Computed values

Task: estimate the MACE-MPA-0 (machine-learned potential) result for Zr3SrO6 (P4/mmm).
Answer: formation energy from the elements -2.84 eV/atom

Q: What does optB88-vdW give for CaFCl (P4/nmm) (+1.5% biaxial strain in the (001) plane)?
A: The total energy per atom referenced to zero strain is 2.083 meV per atom and the half-trace of the in-plane stress tensor (compression negative) is 1.200 GPa.

Q: What does PBE0 give for GaYO3 (R32) (R32 order with 57% unlike pairs)?
A: The calculated band gap is 4.92 eV.

Q: What does DFT-PBE give for Al4LuSrGe4 (P2/m) (+1.6% biaxial strain in the (001) plane)?
A: The lattice parameter a is 7.032 angstrom, the lattice parameter b is 4.332 angstrom, the cell parameter along the c axis is 7.365 angstrom, the mass density is 4.893 g/cc, the nearest-neighbor distance averaged over all atoms is 2.663 angstrom and the shortest Al–neighbor distance in the first coordination shell is 2.544 angstrom.

Task: estimate the MACE-MPA-0 (machine-learned potential) result for MoNbCN (P3m1).
Answer: B0 322 GPa

Q: What does DFT-PBEsol give for wolframite-type indium orthoniobate?
A: The volume per atom is 12.1 Å3/atom.
Experimentally, it has a volume of 11.96 Å³/atom (diffraction).

Q: What does DFT-PBE give for KMnS2 (C2/c) (+0.8% uniaxial strain along [100])?
A: The total magnetic moment per atom is 0.50 μB/atom.

Q: What does SevenNet-l3i5 (machine-learned potential) give for AlGaIn2Se6 (R3) (remark: without LO-TO splitting)?
A: The highest optical phonon frequency at Γ is 239 cm-1.